DFT results

With MACE-MPA-0 (machine-learned potential), we obtain for Al3NSb2 in P3m1 (-1.2% biaxial strain in the (0001) plane) (remark: doubtful: it relaxed to a cell whose proportions differ from the given one's by over 8%) a cell volume per atom of 21.4 A^3/atom.
Calculations on ZrMoN2 in P-3m1, no. 164 (+1% (0001) biaxial strain) with SevenNet-0 (machine-learned potential) yield a cell volume per atom of 11.1 A^3/atom.
Experimentally, Pb2SO5 (C2/m) has a volume of 15.39 Å³/atom (diffraction). With DFT (r2SCAN), we obtain for lanarkite (Pb2SO5) a cell volume per atom of 15.7 A^3/atom.
In experiments on Sn (I41/amd), the volume is 27.05 Å³/atom (diffraction). With GFN1-xTB (tight binding), we obtain for Sn in P63/mmc, no. 194 a cell volume per atom of 34.5 A^3/atom.
With DFT (PBE), we obtain for Mg2TiGeO6 in R3, no. 146 a cell volume per atom of 10.3 A^3/atom.
In the lab, unstrained SiC (24-layer polytype, R3m) shows a volume of 10.37 Å³/atom (diffraction). Calculations on 24R-SiC (-1.2% (0001) biaxial strain) with MACE-MPA-0 (machine-learned potential) yield a cell volume per atom of 10.3 A^3/atom.
As measured, unstrained NbSe2 (P-6m2) has a volume of 21.56 Å³/atom (diffraction). Calculations on 1T-NbSe2 (-0.5% (0001) biaxial strain) with GFN1-xTB (tight binding) yield a cell volume per atom of 17.1 A^3/atom.
Measurements on In2O3 (R-3c) find a volume of 12.61 Å³/atom (diffraction). Calculations on In2O3 in Pbca with DFT (r2SCAN) yield a cell volume per atom of 12.5 A^3/atom.
Calculations on ZnIn2SiO6 in P4/mmm, no. 123 with DFT (PBEsol) yield a cell volume per atom of 10.2 A^3/atom.
Calculations on ScVMo2 in P2/m, no. 10 with DFT (r2SCAN) yield a cell volume per atom of 16.1 A^3/atom.
Calculations on GaAlP2 in P-4m2 with DFT (PBEsol) yield a cell volume per atom of 20.3 A^3/atom.
As measured, unstrained NiGa (Pm-3m) has a volume of 12.09 Å³/atom (diffraction). With vdW-DF2, we obtain for β-NiGa (-3% (110) biaxial strain) a cell volume per atom of 13.6 A^3/atom.
Calculations on InGa2N3 in I-4m2, no. 119 (-2% (001) biaxial strain) with DFT (PBEsol) yield a cell volume per atom of 12.4 A^3/atom.
With LAK, we obtain for La2CH2 in I-4m2, no. 119 (4 GPa) a cell volume per atom of 24.1 A^3/atom.
With DFT (PBEsol), we obtain for RuCoNi2Si8 in Cm (+2% uniaxial strain along [100]) a cell volume per atom of 13.3 A^3/atom.
Calculations on MoPtNiAl3 in Amm2, no. 38 with PET-OMat-S (machine-learned potential) yield a cell volume per atom of 14.0 A^3/atom.
With PET-MAD-S 1.6 (machine-learned potential), we obtain for HfTi3Si4 in Pmmm (-1% biaxial strain in the (001) plane) a cell volume per atom of 15.0 A^3/atom.
With SevenNet-l3i5 (machine-learned potential), we obtain for NbMoSe2Te2 in P2/m, no. 10 a cell volume per atom of 26.5 A^3/atom.
In the lab, HgTe (F-43m) at ambient pressure shows a volume of 34.01 Å³/atom (diffraction). With MS2, we obtain for HgTe in P3221 (at 0.5 GPa) a cell volume per atom of 29.4 A^3/atom.
Calculations on cubic perovskite RbMnF3 with CHGNet 0.3.0 (machine-learned potential) yield a cell volume per atom of 15.9 A^3/atom.
With DFT (PBEsol), we obtain for ordered In0.5Ga0.5As in Cm, no. 8 (+0.8% uniaxial deformation along [010]) a cell volume per atom of 25.4 A^3/atom.
Experiment gives CoP (Pnma) a volume of 11.66 Å³/atom (diffraction). With DFT (PBEsol), we obtain for orthorhombic CoP a cell volume per atom of 11.1 A^3/atom.
With DFT (PBE), we obtain for Tl2Te5 in I4/m a cell volume per atom of 37.7 A^3/atom.
Calculations on Al2NP in P3m1 with DFT (LDA) yield a cell volume per atom of 14.7 A^3/atom.
Calculations on ordered Ge0.25Si0.75 in P3m1, no. 156 (+3% (0001) biaxial strain) with GFN1-xTB (tight binding) yield a cell volume per atom of 23.6 A^3/atom.
Calculations on PbCdS2O6 in Pm, no. 6 with PET-OMAD-S (machine-learned potential) yield a cell volume per atom of 13.5 A^3/atom.
Calculations on LuFe9Ge2 in I41/amd, no. 141 with DFT (PBE) yield a cell volume per atom of 13.2 A^3/atom.
Calculations on K2AgGaH6 in Fm-3m, no. 225 (3 GPa) with DFT (PBE) yield a cell volume per atom of 11.7 A^3/atom.
Experiment gives LiMnPO4 (Pnma) a volume of 10.81 Å³/atom (diffraction). With MACE-MPA-0 (machine-learned potential), we obtain for LiMnPO4 in R-3 (remark: not the ground state) a cell volume per atom of 12.5 A^3/atom.
With DFT (PBEsol), we obtain for BaSrTi2O6 in Fm-3m, no. 225 (-1.5% uniaxial deformation along [111]) a cell volume per atom of 12.1 A^3/atom.
Calculations on cubic perovskite SrHfO3 (5 GPa) with DFT (PBE) yield a cell volume per atom of 13.9 A^3/atom.
In the lab, unstrained HfO2 (P21/c) shows a volume of 11.53 Å³/atom (diffraction). With DFT (r2SCAN), we obtain for monoclinic HfO2 in P21/c, no. 14 (-1.5% (001) biaxial strain) a cell volume per atom of 11.2 A^3/atom.